## Ge2N2O (No. 36), (001)-plane biaxial strain: +1.5%
PET-OMat-S (machine-learned potential) results
volume: 15 Å³ per atom
experimental value: unstrained Ge2N2O (Cmc21): volume 13.68 Å³/atom (diffraction)

## NbAlPb2O6 (No. 123), (001)-plane biaxial strain: +0.5%
DFT (LDA) results
strain normal to the (001) plane: -0.388 %

## Sn2CuAg5 (No. 6), (001)-plane biaxial strain: +2%
PET-OMat-S (machine-learned potential) results
energy relative to the unstrained cell: 1.953 meV/atom
mean in-plane stress, positive in tension: 0.997 GPa

## Co3Ti (No. 139)
DFT-PBE results
volume: 12 Å³ per atom
experimental value: Co3Ti (Pm-3m): volume 11.80 Å³/atom (diffraction)

## GaBSb2 (No. 115), external pressure of 4 GPa
PBE0 results
remark: doubtful: the step to a band edge, which was taken from another method's bands, may not hold here
calculated smallest direct gap: 1.221 eV

## Sn2Pb3S4Se (No. 8)
DFT-r2SCAN results
remark: doubtful: it includes the strain energy of another functional's geometry
energy of formation: -0.6 eV per atom

## WMoO5 (No. 107)
PW91 results
volume: 18 Å³ per atom

## Al2AsBi (P3m1)
PET-OMat-S (machine-learned potential) results
remark: without LO-TO splitting
top optical phonon: 329 cm⁻¹

## PbSi4C7 (No. 174)
HSE06@PBE results
calculated band gap: 0.7 eV

## NbZrHf2N4 (No. 65)
PET-OMAD-S (machine-learned potential) results
bulk modulus: 258 GPa

## GeSi13 (No. 160), (0001)-plane biaxial strain: +2.4%
DFT-PBEsol results
volume: 21 Å³ per atom

## B1 AlN
PBE+D3(BJ) results
calculated smallest direct gap: 5.658 eV
experimental value: AlN (F-43m): smallest direct gap 5.93 eV (film, spectroscopic ellipsometry)